DFT results

| Formula | Symmetry | Functional | Result | experiment |
|---|---|---|---|---|
| ZrO2 (zirconium oxide) | C2/m, No. 12 | DFT-HSE06 | theoretical least direct gap 6.29 eV; theoretical band gap with spin-orbit coupling 6.03 eV | ZrO2 (monoclinic, P21/c): smallest direct gap 5.3 eV (electron energy loss spectroscopy); ZrO2 (phase not stated): band gap 5.8 eV |
| CdFe4V2O12 | P63/mmc, No. 194 | r2SCAN+U | magnetic moment 0.0 μB/atom | - |